Computed values

CrIBr₂, sheet; WC (remark: doubtful: it includes the strain energy of another functional's geometry); E_mix (reference: CrI₃ and CrBr₃ sheets of the same type): 6.286 meV/atom
zinc-blende SiGe (space group F-43m); WC; calculated electronic band gap: 0.52 eV [lab value: Si0.5Ge0.5 (alloy, amorphous): optical gap 1.43 eV (film, hydrogenated a-Si,Ge:H, about 50 at.% Ge, magnetron sputtered, Tauc plot)]
SnS2 (space group Fd-3m), (001) surface, 10.4 Å film; DFT (PBE); EA: 4.89 eV [lab value: SnS2 (2H polytype, hexagonal layered, P-3m1): electron affinity 4.16 eV (single crystal, (001) face, 300 K, IPES and XPS secondary electron cut-off)]
beta-Mn₂V₂O₇, titanium incorporated on the vanadium sublattice (Ti(V)), x_Ti = 25%; r2SCAN meta-GGA; cell spin magnetic moment: 19 Bohr magnetons; largest local magnetic moment (spin contribution): 4.421 Bohr magnetons
(0001) trigonal Te surface, 7.9 Å slab; MS2 (remark: doubtful: it includes the strain energy of another functional's geometry); E_surf: 0.60 J/m²
FeCoB2 (space group Pmn21); WC (remark: doubtful: it includes the strain energy of another functional's geometry); formation energy: -0.44 eV atom⁻¹
SnPt₂S₂Te₂Se₂, sheet; r2SCAN meta-GGA; calculated electronic band gap: 1.50 eV
sodium magnesium arsenide NaMgAs (space group P4/nmm, no. 129); HSE06@PBE; calculated E_g^dir: 1.740 eV
indium arsenide InAs (space group P3m1, no. 156), neutral antisite arsenic on the indium sublattice (As(In)), periodic cell with 36 atoms; DFT (PBEsol); calculated HOMO-LUMO energy gap ΔE_HL: 0.000 eV
ordered LuSi₂Ta₀.₅Nb₀.₅O₈ (space group P4̄m2, no. 115); DFT-LDA; directionally averaged hole effective mass (harmonic mean): 2.408 m0
ordered Na₀.₅Li₀.₅Ta₀.₅Nb₀.₅O₃ (space group R3, no. 146); r2SCAN+rVV10 (remark: doubtful); directionally averaged hole effective mass (harmonic mean): 2.320 m0
ordered GaSe₀.₅S₀.₅ (space group R3m, no. 160); HSE06 hybrid DFT; calculated largest energy gap near the Fermi level: 2.063 eV; calculated HOMO-LUMO energy gap ΔE_HL: 2.063 eV
(001) α-cristobalite-like CO₂ surface, 4.2 Å slab; B3LYP; calculated E_g^dir: 7.660 eV
(001) NiAsSe surface (space group P2₁3, no. 198), 8.8 Å slab; r2SCAN meta-GGA (remark: doubtful: it includes the strain energy of another functional's geometry); E_surf: 0.53 J/m²
ordered CoNiAs₁.₅P₀.₅ (space group Pmm2, no. 25); DFT (PBE); formation energy: -0.31 eV atom⁻¹
CoNi₂PdGe₂Si₂ (space group Pm, no. 6); DFT (PBE); mean atomic volume: 13.6 A^3/atom
antiperovskite Sr₃PbO (space group Pm3̄m, no. 221), neutral vacancy on the lead sublattice (V(Pb)), periodic cell with 40 atoms; DFT (PBEsol); mean radial displacement of the defect's first coordination shell (positive outward): 0.043 Å; largest host-atom relaxation distance: 0.043 Å
ordered Cd₀.₅Zn₀.₅PS₃ (space group C2, no. 5), neutral sulfur self-interstitial (Sᵢ), 30-atom supercell, elemental reference states; PBE+D3 (remark: doubtful: it includes the strain energy of another functional's geometry); formation energy E_f: 1.86 eV
barium silver arsenide BaAgAs (space group P6₃/mmc, no. 194), (112̄0)-oriented surface, 9.0 Å slab; PBE0@PBE; calculated electronic band gap: 1.57 eV
yttrium scandium aluminum nitride YSc₂AlN₄ (space group Cm, no. 8), (010)-oriented surface, 6.3 Å slab; DFT (PBEsol); nearest-neighbor distance averaged over all atoms: 1.966 Å; vertical distance between the film's topmost and bottommost nuclei: 5.045 Å; minimum atomic pair distance r_min: 1.826 Å
ordered In₀.₂₅Ga₀.₂₅Al₀.₅N (space group R3m, no. 160), tin incorporated on the indium sublattice (Sn(In)), sublattice concentration 1/4; DFT (PBE); substitutional energy: 0.74 eV
cobalt boride CoB (space group Pnma, no. 62), (001)-oriented surface, 5.8 Å slab; DFT-LDA; E_surf: 3.79 J/m²
HfSSe, neutral Se vacancy in a sheet, 36-atom cell; WC; work function Φ: 4.90 eV
beta-RuP₄, neutral vacancy on the phosphorus sublattice (V(P)) (site 2 of 6), periodic cell with 30 atoms; DFT (PBEsol) (remark: doubtful: the moment doesn't fit the electron count, so bands are partly filled on this k-mesh); calculated HOMO-LUMO energy gap ΔE_HL: 0.000 eV
In2AlN3 (space group P3m1), neutral N vacancy (next to 3 Al and 1 In), 24-atom cell, from the pure elements; r2SCAN meta-GGA; formation energy E_f: 3.88 eV
Sn3SiO8 (space group C2/m), neutral Sn vacancy (site 2 of 2), 36-atom cell, from the pure elements; r2SCAN meta-GGA (remark: doubtful: it includes the strain energy of another functional's geometry); formation energy E_f: 11.81 eV
(010) BaSeS surface (space group Cc, no. 9), 7.4 Å slab; PBE+D3; ionization potential: 3.75 eV
(112̄0) Ti₄C₃N surface (space group R3̄m, no. 166), 7.6 Å slab; r2SCAN meta-GGA; work function Φ: 3.90 eV
tin lead selenide Sn₃PbSe₄ (space group Pm3̄m, no. 221); DFT-LDA; formation energy: -0.41 eV atom⁻¹
BiSbSeTe2 (space group C2/m), sheet, 1 layer; r2SCAN+D3(BJ); cleaving energy: 0.32 J/m²
3R-MoSe₂; PBE+D3(BJ); mean atomic volume: 19.7 A^3/atom
NiAl5 (space group Cmmm), (100) surface, 5.9 Å film; DFT (PBE); E_surf: 1.08 J/m²